| crystal | space group | system | experiment | functional | remark | result |
|---|---|---|---|---|---|---|
| Hf2 S3 Te1 | - | neutral Te_{S} (site 3 of 3) in a sheet, 36-atom host supercell | - | HSE06 | - | theoretical widest gap near the Fermi level 0.530 eV; theoretical gap between filled and empty levels 0.530 eV |
| lanthanum iron aluminum oxide La2FeAlO6 | C2/m, #12 | Mn_{Fe}, 1 in every 4 substituted | - | HSE06 | not the ground state | theoretical widest gap near the Fermi level 2.602 eV; theoretical gap between filled and empty levels 2.602 eV; net spin moment of the cell 19 μB; largest spin moment on one atom 4.152 μB |
| scheelite-type yttrium orthovanadate | I41/a, #88 | - | YVO4 (I41/amd): band gap = 3.5 eV (host of activated phosphor) | LDA+U | - | theoretical widest gap near the Fermi level 2.955 eV; theoretical gap between filled and empty levels 2.955 eV |
| 4H-SnS2 | P63mc | B substituting for Sn, 1 in 8 | undoped SnS2 (4-layer polytype, P63mc): band gap = 2.22 eV (optical absorption) | HSE06 | - | theoretical widest gap near the Fermi level 0.591 eV; theoretical gap between filled and empty levels 0.000 eV; net spin moment of the cell 1 μB; largest spin moment on one atom 0.227 μB |
| calcium manganese tin selenide Ca2MnSnSe4 | P2/m, #10 | neutral O_{i}, 32-atom host supercell | - | HSE06 | - | theoretical widest gap near the Fermi level 1.093 eV; theoretical gap between filled and empty levels 0.583 eV; net spin moment of the cell 20 μB; largest spin moment on one atom 4.644 μB |
| barium lutetium oxide BaLu2O4 | I41/amd, #141 | P_{O}, 1 in every 16 substituted | - | DSH | doubtful | theoretical widest gap near the Fermi level 2.482 eV |
| lanthanum bismuth aluminum oxide LaBiAl2O6 | Imm2, #44 | P_{O} (site 2 of 3), 2.78% P doping | - | HSE06 | - | theoretical widest gap near the Fermi level 1.527 eV; theoretical gap between filled and empty levels 0.870 eV; net spin moment of the cell 1 μB; largest spin moment on one atom 0.223 μB |
| aluminum oxide (Al2O3) | Cm, #8 | neutral V_{O} (3-fold site), 30-atom host supercell | undoped Al2O3 (phase not stated): band gap = 8.7 eV | GW (G0W0 from r2SCAN) | - | theoretical widest gap near the Fermi level 6.617 eV; theoretical gap between filled and empty levels 6.617 eV |